{"compound": "cubic Ag2O", "space_group": "Pn-3m", "method": "PET-OMAD-S (machine-learned potential)", "volume [Å³ per atom]": 17, "measured": "volume = 17.50 Å³/atom (diffraction)"}
{"compound": "Ru3Pt", "space_group": "P-6m2", "system": "lattice parameters set to Ru3Cu values", "method": "PBEsol", "ρ_ab (phonon-limited, 300 K) [μΩ cm]": 7.418, "phonon contribution to the c-axis resistivity at 300 K [μΩ cm]": 13.59, "electron-phonon mass enhancement parameter λ": 0.363, "electron mean free path λ (300 K) [nm]": 7.675}